Simulation summary

V$_{7}$O$_{8}$ in Cm, monoclinic was studied in r²SCAN+U, where its bulk modulus equals 163 GPa.
RaTe in Fm-3m was studied in r²SCAN+rVV10, where its bulk modulus equals 30 GPa.
Na3Li3Sb2 in P3m1 was studied in r²SCAN+rVV10, where its bulk modulus equals 26 GPa.
CuAlBr4 in Pna21 was studied in r²SCAN+rVV10, where its bulk modulus equals 16 GPa.
Within r2SCAN meta-GGA, Ti$_{3}$WC$_{4}$ in R$\bar{3}$m, rhombohedral is found to have a bulk modulus of 297 GPa.
spinel cadmium chromium selenide in Fd$\bar{3}$m, cubic was studied in r2SCAN meta-GGA, where its bulk modulus equals 73 GPa. Experiment gives CdCr2Se4 (Fd-3m) a bulk modulus of 81 GPa (powder, 300 K, synchrotron XRD in helium).
Within r2SCAN meta-GGA, Hf2WO6F2 in Cmm2 is found to have a bulk modulus of 161 GPa.
NdHoSiO$_{4}$Te in Pbcm, orthorhombic was studied in r2SCAN meta-GGA, where its bulk modulus equals 124 GPa.
Th$_{3}$As$_{4}$ in Pnma, orthorhombic was studied in r²SCAN+rVV10, where its bulk modulus equals 87 GPa.
Ti3W2Si3C in P63/mcm was studied in r2SCAN meta-GGA, where its bulk modulus equals 213 GPa.
Ga$_{2}$Ge$_{2}$O$_{7}$ in P$\bar{1}$, triclinic was studied in r2SCAN meta-GGA, where its bulk modulus equals 223 GPa.
Within r2SCAN meta-GGA, TiSi$_{2}$P$_{2}$SeS in Pnma, orthorhombic is found to have a bulk modulus of 30 GPa.